SCAN gives Al5As2P2Sb (I-4m2) (remark: doubtful) a hole conductivity effective mass (directional harmonic mean) of 0.416 m0.

GW (G₀W₀@PBE) predicts that O4SiSn (I4_1md) has a calculated bandgap of 4.72 eV.

PET-OMat-S (machine-learned potential) predicts that CoCuInPd (F-43m) has an enthalpy of formation of 0.01 eV per atom.

PET-OMat-S (machine-learned potential) gives AuCrTe2 (P-3m1) ((11-20) plane strained biaxially by +2%) a volume of 24.1 A^3/atom.

HSE gives HfLi2NiS4 (P2/m) a calculated Eg^dir of 1.477 eV.

r²SCAN predicts that MoNbS3 (P2_1/m) (under +2.25% shear between [001] and [010]) has a N(E) within ~0.2 eV of EF of 0.326 states/eV per atom, a strain energy Es of 1.613 meV per atom and a tangential stress of 1.314 GPa.

GW (G₀W₀@PBE) gives cubic GeO3Ti a calculated Eg^dir of 3.370 eV.

r²SCAN gives Ca5ZnO6 (P2/m) a volume of 13.2 A^3/atom.

GGA-PBE gives lonsdaleite Ge (uniaxial strain ∥ [11-20]: +3%, transverse dimensions constant) a strain energy Es of 7.095 meV per atom and a uniaxial stress σ (positive in tension) of 3.385 GPa.

LDA+U gives Bi2FeO6Ru (R3) a N(E) within ~0.2 eV of EF of 0.477 states/eV per atom, a spin polarisation near the Fermi level of -67.76 % and a largest local magnetic moment (spin contribution) of 4.018 μB.

GGA-PBEsol gives pyrochlore La2O7Ti2 (uniaxial strain ∥ [110]: +1.5%, transverse dimensions constant) a strain energy Es of 2.644 meV per atom and a uniaxial stress σ (positive in tension) of 4.493 GPa.

GGA-PBE predicts that L12 NbZn3 (Pm-3m) has a volumetric mass density of 7.864 g/cm³, an average distance from each atom to its closest neighbor of 2.784 angstrom, an a of 3.937 angstrom and an average distance from the Nb site to its 12 nearest neighbors of 2.784 angstrom. Measurements on it find a = 3.934 Å (diffraction).

DFT-LDA predicts that INaO4 (I4_1/a) (-2.4% strain applied along the [110] axis) has a strain energy Es of 1.583 meV per atom and a uniaxial stress σ (positive in tension) of -1.640 GPa.

GGA-PBE predicts that CoRu3Si4 (Pm) (-0.75% strain applied along the [100] axis) has a total magnetic moment per atom of 0.07 μB/atom.

GGA-PBE gives Cd6Hg2MgTe10Zn (Pm) ((001) plane strained biaxially by -1%) a strain energy Es of 1.668 meV per atom and an average in-plane normal stress (+ tensile, − compressive) of -0.682 GPa.

WC predicts that BaSSnTe (Pmm2) has an enthalpy of formation of -1.11 eV per atom.

GGA-PBE gives C5Si7 (P3m1) a N(E) within ~0.4 eV of EF of 0.253 states/eV per atom.

r²SCAN gives Co3MnNi (R3m) a N(E) within ~0.2 eV of EF of 0.702 states/eV per atom, a spin polarisation near the Fermi level of -59.21 % and a largest local magnetic moment (spin contribution) of 3.518 μB.

GGA-PBEsol gives CsCl-type RuSi (Pm-3m) (-3% strain applied along the [110] axis) a minimum optical phonon frequency ω_min at the Γ point (imaginary modes negative) of 190.2 cm^-1.

MACE-MPA-0 (machine-learned potential) gives AlLaO6ScY (R3) (remark: without LO-TO splitting) a highest Γ-point phonon frequency of 577 cm^-1.

DFT-LDA predicts that hexagonal La2O3 (P-3m1) (remark: doubtful) has a hole conductivity effective mass (directional harmonic mean) of 1.573 m0.

GGA-PBE predicts that F8KMg2Sc (Cm) has a calculated Eg^dir of 5.218 eV.

SevenNet-0+D3(BJ) (machine-learned potential) predicts that CuO6WZr (P4_2nm) has a volume of 11.9 A^3/atom.

GGA-PBEsol gives Ge3MgO7 (C2) an enthalpy of formation of -1.94 eV per atom.